Task: estimate the MACE-MPA-0 (machine-learned potential) result for Sb4Si3 in Fd-3m, #227.
Answer: E_form 0.3 eV/atom

Q: What does PBE give for Co4InTl in P-6m2, #187?
A: The magnetic moment per atom is 0.7 Bohr magnetons per atom.

Task: estimate the LDA result for TiTa5Al2C4 in P3m1 (-2.4% uniaxial strain along [11-20], other dimensions held).
Answer: electronic DOS in a window of about ±0.4 eV centered on the Fermi energy 0.273 states/eV per atom, total energy per atom referenced to zero strain 11.24 meV/atom and uniaxial tensile stress (negative in compression) -11.65 GPa

Q: What does r²SCAN give for L21 AlCu2Mn?
A: The wavenumber of the lowest-lying optical phonon at the Brillouin zone centre (negative if imaginary) is 150.9 cm⁻¹.

Q: What does r2SCAN+D3(BJ) give for simple cubic tin (starting from the R-3m structure) (remark: doubtful: it includes the strain energy of another functional's geometry)?
A: The total-energy difference E − E_Pm-3m is -14.11 meV/atom.

Task: estimate the mBJ result for zirconium titanate (ZrTiO4) in P-4m2, #115 (at 4 GPa) (remark: doubtful).
Answer: harmonic average of the effective mass of holes over crystal directions 1.401 mₑ

Task: estimate the PBEsol result for Ag2In2Sn in Cm, #8 ((100) biaxial strain, ε = +1%).
Answer: calculated bandgap 0.0 eV

Task: estimate the HSE06 result for CaCdO4Zn2 in Amm2, #38.
Answer: calculated smallest valence-to-conduction band gap at the same k-point 2.365 eV

Q: What does PBE give for Ge2Si3Sn in Imm2, #44 (remark: doubtful: the gap is so narrow that the bands may be crossed or inverted)?
A: The calculated smallest valence-to-conduction band gap at the same k-point is 0.113 eV.

Q: What does LDA give for L12 Fe3Pt?
A: The magnetic moment per atom is 1.8 Bohr magnetons per atom.
In experiments on it, the saturation moment per atom is 2.15 μB.

Q: What does SCAN give for Co2Ge2IrPd in P-6m2, #187?
A: The electronic DOS in a window of about ±0.2 eV centered on the Fermi energy is 0.474 states/eV per atom, the spin polarization around the Fermi energy is -24.28 % and the maximum local spin moment is 1.684 μB.

Task: estimate the SevenNet-0 (machine-learned potential) result for TaTiW2 in P2/m, #10.
Answer: G_Hill 38.17 GPa, Hill-averaged Young's modulus 108.1 GPa, ν (Hill average) 0.416, speed of sound (longitudinal, polycrystalline) 4.225 km s⁻¹, vt (polycrystal) 1.601 km s⁻¹ and Debye temperature (elastic) 211.9 K